Computed values

HSEsol predicts that Br6CuErLi2 (space group C2, No. 5) (remark: 4f moments left out) has a magnetization M of 0.00 μB per atom.

HSE06 hybrid DFT gives Li2Se3Sn (space group Cc, No. 9) a computed bandgap of 2.20 eV.

r2SCAN meta-GGA predicts that Bi2CuPd5 (space group Pmma, No. 51) has a mass per unit volume of 12.33 g/cm³, a formation energy with respect to competing phases of 49 meV/atom, an E_coh per atom of 3.80 eV atom⁻¹ and a DOS at EF of 0.49 per eV per atom.

r2SCAN meta-GGA gives PrScGe (space group I4/mmm) a mass per unit volume of 5.66 g/cm³, a formation energy with respect to competing phases of -45 meV/atom and a DOS at EF of 0.49 per eV per atom.

HSE06 hybrid DFT predicts that CuBTeS (space group Cc) has a computed smallest direct band-gap energy Eg,dir of 1.74 eV and a computed band gap including spin-orbit coupling of 1.71 eV.

r2SCAN meta-GGA gives IrOTi3 (space group Cmcm, No. 63) a V/N of 13.4 A^3/atom.

r2SCAN+rVV10 predicts that α-SeSn has an elastic shear modulus of 20 GPa and an elastic modulus (E) of 48 GPa. Experiment gives it a shear modulus of 9.7 GPa (ultrasonic pulse echo) and a Young's modulus of 39 GPa (α).

AMSET without the carriers' screening of phonons (r2SCAN's bands fitted to HSE06's, with spin-orbit coupling) predicts that Ba3CeSe7 (space group Imm2) has an AMSET electron drift mobility at T = 300 K of 1 cm² V⁻¹ s⁻¹, a (S²σ)_max (n-type, T = 300 K, AMSET) of 0.8 μW/(cm K²), a Seebeck coefficient calculated with AMSET at 300 K and an electron concentration of 10¹⁹ cm⁻³ of -479 μV K⁻¹, a ZT at optimal n-type doping (T = 300 K, assumed κL) of 0.02, an AMSET-calculated n-type mobility at 300 K along the axis with the second-highest mobility of 0.0 cm² V⁻¹ s⁻¹ and a Fröhlich scattering rate for electrons in the pristine material at 300 K of 477.9 per ps.

phonons at Γ and the response to a field (r2SCAN) gives CdCu2Se2SiTe2 (space group Fmm2, No. 42) an ε_static as supplied to AMSET of 12.3 and an effective polar optical phonon energy ħω_po of 20 meV.

r2SCAN meta-GGA predicts that NaRa3Ti5Ta3O21 (space group Cmc21) has a r2SCAN BTE mean free path Λ50 at 50% thermal conductivity accumulation at 300 K of 20.9 nm and a four-phonon scattering rate of heat-carrying phonons normalized to their total rate at 300 K (Boltzmann equation, r2SCAN functional) of 14.2 %.

r2SCAN meta-GGA predicts that F6MnPd (space group R-3, No. 148) (remark: the magnetic order is undecided) has a magnetization M of 0.12 μB per atom.

HSE06+D3 predicts that aragonite-type BLaO3 has a V/N of 12.0 A^3/atom. In experiments on it, the volume is 12.39 Å³/atom (296 K, diffraction).

HSE06+D3 gives AgInTe4Zn2 (space group I-4, No. 82) a computed smallest direct band-gap energy Eg,dir of 1.46 eV, a computed band gap including spin-orbit coupling of 1.18 eV, a mass per unit volume of 6.02 g/cm³ and a formation energy with respect to competing phases of 6 meV/atom.

Boltzmann equation in r2SCAN predicts that AlO4Pt (space group I41md, No. 109) (remark: without scattering by electrons or spins) has a κL,max/κL,min at 300 K (r2SCAN, BTE) of 1.10, a lattice thermal conductivity along the least conductive direction at 300 K (BTE, r2SCAN) of 40.09 W m⁻¹ K⁻¹ and a κl,avg at T = 300 K (r²SCAN) of 41.4 W m⁻¹ K⁻¹.

r2SCAN meta-GGA gives wurtzite AlN a mass per unit volume of 3.27 g/cm³, a formation energy with respect to competing phases of -1623 meV/atom and an E_coh per atom of 5.82 eV atom⁻¹. In the lab, AlN (P63mc) shows a density of 3.26 g/cm³ (point group 6mm) and a cohesive energy of 5.76 eV per atom (heats of formation).

r2SCAN+U gives CuO12V5 (space group C2, No. 5) a mass per unit volume of 3.53 g/cm³ and a formation energy with respect to competing phases of 22 meV/atom.

r2SCAN meta-GGA predicts that CPtV2 (space group P63/mmc, No. 194) has a magnetization M of 0.00 μB per atom.

r2SCAN meta-GGA gives FeCo4Al5 (space group P4/mmm) a ΔHf of -0.47 eV atom⁻¹.

HSE06 hybrid DFT gives GaLa3Se6 (space group Cmc21, No. 36) a computed smallest direct band-gap energy Eg,dir of 2.53 eV.

G0W0 from r2SCAN, with spin-orbit coupling where it matters, at 300 K predicts that Au2GeO3 (space group P212121, No. 19) has a conduction-band density of states mass from G₀W₀ of 1.82 m₀.

r2SCAN meta-GGA predicts that stillwellite-type BO5PPb(10-10) surface has a surface energy per unit area of 0.46 J/m^2.

r2SCAN meta-GGA gives Cu2Ga7Rh(111) surface (space group P4/mnc, No. 128) a surface energy per unit area of 0.87 J/m^2.

r2SCAN+rVV10 predicts that PrS3Sm (space group Pnma, No. 62) has a mass per unit volume of 5.49 g/cm³ and a formation energy with respect to competing phases of -10 meV/atom.

r2SCAN meta-GGA gives CaMg3Zn (space group P21/m, No. 11) an electrical resistivity due to phonon scattering at 300 K in the direction of highest conductivity (r²SCAN plus any spin-orbit coupling correction) of 9.70 μΩ-cm.